First-principles data

According to DFT (r2SCAN), rhombohedral ordered Mg0.4Cd0.6S (space group R3m) has a V/N of 24.3 A^3/atom.
At the DFT (PBEsol) level, BaIBr (space group Pnma) shows a static dielectric constant ε_0 of 9.6. Measurements on it find a static permittivity of 9.93 (orthorhombic, capacitance measurement).
According to rSCAN, tetragonal MoRh3Al2 (space group P4/mmm) (remark: doubtful: it includes the strain energy of another functional's geometry) has an E_form of -0.80 eV atom⁻¹.
At the HISS level, triclinic LiSrCuCl3F3 (space group P1) (remark: not the ground state; doubtful: this method may have relaxed the cell to another structure than the given one) shows a maximum spin magnetic moment on a single atom of 1.042 μB.
According to r²SCAN-L, hexagonal HfGe (space group P6_3/mmc) (NiAs-type before relaxation) has a V/N of 20.8 A^3/atom.
According to DFT (r2SCAN), orthorhombic Zr2Co2Cu (space group Immm) has a density of states within about 0.2 eV of the Fermi energy of 0.852 states/eV per atom.
At the DFT (r2SCAN) level, orthorhombic Ca2GaSi (space group Amm2) shows a unit-cell parameter a of 4.084 angstrom, a lattice parameter b of 4.439 angstrom, a c of 11.02 angstrom, a crystallographic density D_x of 2.958 g cm⁻³ and an average nearest-neighbor distance of 2.824 angstrom.
According to PET-OMat-S (machine-learned potential), monoclinic ordered Hf2In0.5Ga0.5 (space group C2/m) (remark: without LO-TO splitting) has an ω_max(Γ) of 181 cm⁻¹.
According to vdW-DF2, Ca2LaBiO6 (space group C2/m) has a conduction-band effective mass of 0.59 m0.
At the DFT (r2SCAN) level, rhombohedral MgTiSe3 (space group R-3) (remark: doubtful) shows a one-third of the trace of the high-frequency dielectric tensor of 13.33 and a direction-averaged n(0) of 3.651.
According to PBEsol+D3, ZnN2F2 (space group C2/m) (at 1 GPa) (remark: without LO-TO splitting) has an ω_max(Γ) of 2302 cm⁻¹.
According to BEEF-vdW, Ti5Co (space group P4/mmm) has a min. optical phonon freq. at Γ (imag. as negative) of 99.90 cm⁻¹.
At the DFT (r2SCAN) level, YHfNbO6 (space group P-31c) shows an E_form of -3.48 eV atom⁻¹.
According to r²SCAN+rVV10, NiSbTe (space group P3m1) has an E_form of -0.20 eV atom⁻¹.
According to DFT (r2SCAN), orthorhombic MgPbTi2O6 (space group Pmm2) has an E_form of -2.81 eV atom⁻¹.
According to MS2, Ca4Cu (space group Pm-3m) has a V/N of 37.1 A^3/atom.
According to PBEsol+DMFT, rhombohedral Sr2RuGa (space group R3m) (under biaxial strain of -1.5% in the (0001) plane) has a highest long-lived on-site d-electron moment in the paramagnetic (PM) phase of 0.110 μB, a highest instantaneous on-site magnetic moment of the d electrons of 1.373 μB and a m*/m_band of 1.085.
At the r²SCAN+rVV10 level, rhombohedral Ba2SrMn2O8 (space group R-3m) shows a V/N of 14.8 A^3/atom.
According to DFT (r2SCAN), tetragonal Zn2Y6Ga3Si (space group I4mm) has a min. optical phonon freq. at Γ (imag. as negative) of 74.15 cm⁻¹.
At the DFT (PBEsol) level, tetragonal ordered Ba0.5Sr0.5CuSF (space group P4mm) (+1.2% shear deformation between [110] and [001]) shows a min. optical phonon freq. at Γ (imag. as negative) of 66.24 cm⁻¹, a one-third of the trace of the high-frequency dielectric tensor of 5.700 and a direction-averaged n(0) of 2.388.
According to DFT (PBEsol), orthorhombic V3NbN4 (space group Pmm2) (lattice fixed to that of Ta3NbN4) has a density of states within about 0.2 eV of the Fermi energy of 0.173 states/eV per atom.
According to hybrid DFT (HSE06), cubic CaMgIn2 (space group Fm-3m) has a calculated bandgap energy of 0.00 eV.
According to hybrid DFT (HSE06), orthorhombic MgHfCuZn (space group Imm2) has a V/N of 16.7 A^3/atom.
At the DFT (LDA) level, orthorhombic TiNbPd4 (space group Pmmm) (remark: doubtful: it includes the strain energy of another functional's geometry) shows an E_form of -0.54 eV atom⁻¹.